At the GFN1-xTB (tight binding) level, B20 CoSi (space group P213) (remark: without LO-TO splitting) shows a maximum zone-center phonon frequency (no LO-TO splitting) of 410 1/cm. In experiments on CoSi (P213), the highest zone-centre phonon is 423.4 cm⁻¹ (B20 cubic, single crystal, 40 K, inelastic neutron scattering).
According to PBE+D4, Mg2CaAs2 (space group No. 164) ((0001)-plane biaxial strain: +0.8%) (remark: doubtful) has a softest optical mode frequency at q = 0 (negative if unstable) of 102.8 1/cm.
According to AM05, CaHfH6 (space group R-3m) has a theoretical band gap of 0.00 eV.
According to HSE06@PBE, a 2D sheet of Bi2S3 (bismuth sulphide) (both in-plane lattice constants changed by +3.6%) has a valence band maximum below the vacuum level of 6.90 eV.
According to DFT-r2SCAN, Ti4MoN5 (space group R-3m) (remark: doubtful) has an electronic DOS in a window of about ±0.2 eV centered on the Fermi energy of 0.401 states/eV per atom.
According to PBE+D3(BJ), cubic caesium tin bromide has a CBM effective mass of 0.11 m0.
According to DFT (LDA), a 2D sheet of VWS4 (at the lattice parameters of WMoS4) has a theoretical band gap of 0.00 eV.
At the DFT-r2SCAN level, CuNbBr2F (space group No. 10) (remark: doubtful: a missing or small moment may come from starting with too little spin, or none) shows an electronic DOS in a window of about ±0.2 eV centered on the Fermi energy of 0.780 states/eV per atom.
At the GW (G0W0 from PBE) level, CaSe2 (space group No. 139) (uniaxial strain ε = +3% along [001]) shows a theoretical band gap of 1.12 eV.
According to GFN1-xTB (tight binding), AlB3As4 (space group No. 215) (remark: without LO-TO splitting) has a maximum zone-center phonon frequency (no LO-TO splitting) of 616 1/cm.
According to MEAM (force field), FeCo (space group No. 25) ((001)-plane biaxial strain: -3%) has a strain energy of 28.40 meV atom⁻¹ and a half-trace of the in-plane stress tensor (compression negative) of -14.12 GPa.
According to DFT-r2SCAN, CuSrP (space group No. 194) (remark: doubtful: it includes the strain energy of another functional's geometry) has a formation energy from the elements of -0.95 eV per atom.